Calculated properties

SevenNet-0 (machine-learned potential) gives SbSO in I4/mmm, #139 (at p = 2 GPa) a volume of 17.2 Å³ per atom. rVV10 predicts that Ti2HfMoSe8 in Cm, #8 has a volume of 23.1 Å³ per atom. MACE-MPA-0 (machine-learned potential) gives Fe5Pt2 in C2/m, #12 a volume of 13.3 Å³ per atom. r²SCAN predicts that Ti2Co4GeAl in P4/mmm, #123 has a volume of 12.4 Å³ per atom. r²SCAN predicts that TaTiCo2 in P4/mmm, #123 (under uniaxial strain of -3% in the [001] direction) has a volume of 13.4 Å³ per atom. HSE gives Ti2Ru2CoCuAl2 in P-4m2, #115 a volume of 13.2 Å³ per atom. PET-MAD-S 1.6 (machine-learned potential) predicts that Au2AgSb in P4/mmm, #123 has a volume of 19.8 Å³ per atom. EAM (force field) predicts that WAl8 in I4/mmm, #139 (under biaxial strain of +2% in the (001) plane) (remark: doubtful: it relaxed to a cell whose proportions differ from the given one's by over 8%) has a volume of 16.9 Å³ per atom. PET-OMat-S (machine-learned potential) gives Mo3GaC2 in P6_3/mmc, #194 a volume of 12.4 Å³ per atom. GGA-PBEsol predicts that La3TiAl2O9 in P-3m1, #164 (under biaxial strain of +1.5% in the (11-20) plane) has a volume of 11.3 Å³ per atom. MACE-MPA-0 (machine-learned potential) gives MnFePdNi in Pmmm (at 3 GPa) a volume of 12.9 Å³ per atom. PET-MAD-S 1.6 (machine-learned potential) predicts that LiAlSe2 in Cm, #8 has a volume of 23.2 Å³ per atom. HSE predicts that Ba4SrO5 in I4/m, #87 has a volume of 20.3 Å³ per atom. GGA-PBEsol predicts that BaZrAs2 in P6_3/mmc, #194 (under biaxial strain of +1% in the (10-10) plane) has a volume of 26.0 Å³ per atom. PET-MAD-S 1.6+D3(BJ) (machine-learned potential) predicts that Hg2SnSiP4 in C2, #5 has a volume of 22.8 Å³ per atom. PET-OMAD-S (machine-learned potential) predicts that Na2MgSnSSe3 in Cm, #8 has a volume of 28.6 Å³ per atom. MACE-MPA-0 (machine-learned potential) gives YHfCoGe2 in I-4m2, #119 a volume of 18.6 Å³ per atom. r²SCAN predicts that NbNi4Al in F-43m, #216 has a volume of 12.2 Å³ per atom. rev-vdW-DF2 gives 18R-SnSe2 in R-3m, #166 a volume of 26.2 Å³ per atom. In the lab, SnSe2 (P-3m1) shows a volume of 25.73 Å³/atom (diffraction). r²SCAN predicts that NaBeBi in P4/nmm, #129 has a volume of 22.7 Å³ per atom. PET-MAD-S 1.6+D3(BJ) (machine-learned potential) gives CS2 in P42/mnm (remark: doubtful: it relaxed to a cell whose proportions differ from the given one's by over 8%) a volume of 26.6 Å³ per atom. MACE-MPA-0 (machine-learned potential) gives ZnFe2CrO6 in R3, #146 a volume of 10.5 Å³ per atom. GGA-PBEsol predicts that Gd2HfN2S2 in I4/mmm, #139 has a volume of 17.1 Å³ per atom. GGA-PBEsol gives Sc3Ni2Al in P4/mmm, #123 a volume of 16.5 Å³ per atom.